β-divanadium pentoxide [P2₁/m, monoclinic], +2.4% strain applied along the [100] axis by r²SCAN+D3(BJ) => average volume per atom 11.4 Å^3/atom [experiment: unstrained V2O5 (Pmmn): volume = 12.80 Å³/atom (292 K, diffraction)]